DFT results

- orthorhombic AlAuZr in #62: DFT (r2SCAN) density 9.44 g/cm³, energy above competing phases -21 meV/atom, cohesive energy 4.92 eV/atom, states at Fermi level 0.44 per eV per atom
- monoclinic Tl5Cs3 in #15: DFT (r2SCAN) energy of formation -0.17 eV per atom
- rhombohedral TlRbTe2O6 in #160: r2SCAN+rVV10 net moment 0.00 μB per atom
- monoclinic TiLiKO3 in #15: hybrid DFT (HSE06) (remark: without LO-TO splitting) top optical phonon 830 cm⁻¹
- monoclinic Sr2O4H2 in #12: r2SCAN+rVV10 volume 12.8 Å³ per atom
- orthorhombic BeOsTh in #74: r2SCAN+rVV10 energy of formation -0.12 eV per atom
- monoclinic NaC2O2 in #14: r2SCAN+rVV10 lowest optical vibration 79 cm⁻¹, highest vibration at Γ, with the longitudinal shift 1828 cm⁻¹, total width of the hyperbolic ranges 269 cm⁻¹, lowest polar vibration 144 cm⁻¹
- cubic yttrium dodecaboride in #225: r2SCAN, from the Fermi surface mean plasma frequency 5.32 eV
- LiSc2NiC4 in Immm: DFT (r2SCAN) lowest optical vibration 207 cm⁻¹, highest vibration at Γ, without the longitudinal shift 1370 cm⁻¹, root-mean-square frequency of the vibrations 524 cm⁻¹
- AgOsO3 in Fd-3m: DFT-PBEsol density 8.91 g/cm³, states at Fermi level 0.54 per eV per atom
- rhombohedral sodium hexafluoroferrate in #146: r2SCAN+U (remark: the magnetic order is undecided) largest atomic moment 4.09 μB, magnetisation 0.00 T, lead of parallel spins over the best other order 0.0 meV per magnetic atom
- monoclinic Au2CuK3As2 in #12, gap: HSE06, wavelength: 589, thickness: 500: r2SCAN with spin-orbit coupling, by independent particles and with the shift to HSE06's gap spread of the onset of absorption between polarisations with spin-orbit coupling 1.09 eV, limiting solar efficiency of a film 500 nm thick with spin-orbit coupling 29.8 %, electronic permittivity by independent particles with spin-orbit coupling 8.65
- orthorhombic IrCaB in #64: DFT (r2SCAN) energy of formation -0.64 eV per atom
- monoclinic neodymium tantalate in #14: DFT (r2SCAN) electronic permittivity 4.66, lowest optical vibration at Γ 48 cm⁻¹, highest vibration at Γ, with the longitudinal shift 862 cm⁻¹, mean frequency of the polar vibrations 127 cm⁻¹ [observed: NdTaO4 (M-type fergusonite, I2/a, C2/c): electronic permittivity 4.57 (ceramic, 300 K, infrared reflectivity fit)]
- CaRhH3 in Pm-3m: DFT (r2SCAN) phonon-limited resistivity at 300 K along the best direction in r2SCAN 1.93 μΩ cm, ratio of the highest to the lowest resistivity by direction in r2SCAN 1, phonon-limited resistivity at 77 K by Ziman's formula in r2SCAN 0.14 μΩ cm, rise of the phonon-limited resistivity with temperature at 300 K in r2SCAN 0.724 % per K, Drude lifetime of the electrons at 300 K in r2SCAN 66.2 fs, plasma energy in r2SCAN 6.19 eV
- cubic potassium bismuthide in #225: DFT (r2SCAN) net moment 0.00 μB per atom
- KCuZnTe2 in I-4m2, element: Cu: r2SCAN+rVV10, harmonic lowest optical phonon at Γ (negative if imaginary) by r2SCAN -21 cm⁻¹, highest phonon at Γ without the LO shift by r2SCAN 187 cm⁻¹, lowest phonon among the waves that double the cell (negative if imaginary) by r2SCAN -32 cm⁻¹, most imaginary phonon (negative, or 0 if there is none) by r2SCAN -32 cm⁻¹, top of the phonon spectrum by r2SCAN 195 cm⁻¹
- orthorhombic BiThO6I in #29: r2SCAN, of the electrons alone, at long wavelengths birefringence 0.077, refractive index 2.255
- elpasolite LuNaCs2Br6: r2SCAN, of the electrons alone, at long wavelengths refractive index 1.710, birefringence 0.000
- tetragonal GaLiKCsF6 in #131: DFT (r2SCAN) net moment 0.00 μB per atom
- triclinic magnesium chlorite in #2: r2SCAN+rVV10 volume 13.4 Å³ per atom
- monoclinic Co9Y2Na3O18 in #12: DFT (r2SCAN) net moment 0.00 μB per atom
- monoclinic CdMgSi2Se6 in #5: DFT (r2SCAN) computed Kane energy of the transition across the least direct gap 2.81 eV
- tetragonal NiLaSi in #109: anisotropic Eliashberg theory in PBEsol superconducting temperature by anisotropic Eliashberg theory 3.5 K [observed: superconducting temperature 1.23 K]